{"formula": "monoclinic Cu2MgSiO4", "sg": "C2/m", "xc": "SevenNet-l3i5 (machine-learned potential)", "shear modulus (VRH average) [GPa]": 66.15, "E_VRH [GPa]": 172.0, "ν (Hill average)": 0.300, "v_L (polycrystal) [km s⁻¹]": 6.944, "polycrystalline transverse sound velocity [km s⁻¹]": 3.712, "elastic Debye temperature θ_D [K]": 563.2}
{"formula": "SrSn2N2", "sg": "R-3m", "xc": "vdW-DF2", "V/N [Å3/atom]": 22.1}
{"formula": "monoclinic Sc2BN3", "sg": "C2/m", "xc": "PBEsol", "remark": "without LO-TO splitting", "highest-frequency Γ mode without LO–TO splitting [cm^-1]": 1018}
{"formula": "monoclinic ordered Si1.5Ge0.5C3", "sg": "Cm", "xc": "HSE06", "V/N [Å3/atom]": 10.0}
{"formula": "trigonal In6NP2As3", "sg": "P3m1", "xc": "r2SCAN", "enthalpy of formation [eV/atom]": -0.21}
{"formula": "tetragonal Rb2CdF4", "sg": "I4/mmm", "xc": "SevenNet-0 (machine-learned potential)", "V/N [Å3/atom]": 20.5}
{"formula": "triclinic tin dioxide", "sg": "P1", "xc": "HSE06", "calculated energy band gap [eV]": 4.08, "lab value": "SnO2 (rutile, P42/mnm): band gap = 3.5 eV"}
{"formula": "Be3ZnSe4", "sg": "P-43m", "case": "at 2.5 GPa", "xc": "LAK", "V/N [Å3/atom]": 18.5}
{"formula": "chalcopyrite magnesium silicon phosphide", "case": "+2% [100] uniaxial strain", "xc": "r2SCAN", "V/N [Å3/atom]": 20.9, "lab value": "unstrained MgSiP2 (I-42d): volume = 20.65 Å³/atom (diffraction)"}
{"formula": "MgV2Br6", "sg": "C2/m", "xc": "LDA", "remark": "not the ground state", "largest single-site spin moment (m_max) [μ_B]": 3.142}
{"formula": "Sc4AlGa3", "sg": "Cm", "xc": "HSE06", "calculated energy band gap [eV]": 0.00}
{"formula": "tetragonal Hf2Ti2AsSb", "sg": "I4mm", "xc": "revTPSS", "calculated energy band gap [eV]": 0.00}
{"formula": "TiGe", "sg": "Pnma", "xc": "PBEsol", "remark": "without LO-TO splitting", "highest-frequency Γ mode without LO–TO splitting [cm^-1]": 311}
{"formula": "Mo4C", "sg": "I41/amd", "xc": "PBEsol", "density of states within about 0.2 eV of the Fermi energy [states/eV per atom]": 0.749}
{"formula": "cubic ZrIr2In", "sg": "Fm-3m", "xc": "PET-OMAD-S (machine-learned potential)", "remark": "without LO-TO splitting", "highest-frequency Γ mode without LO–TO splitting [cm^-1]": 186}
{"formula": "tetragonal Sc3FeRh2", "sg": "P4/mmm", "xc": "TM", "density of states within about 0.2 eV of the Fermi energy [states/eV per atom]": 0.715, "largest single-site spin moment (m_max) [μ_B]": 0.001}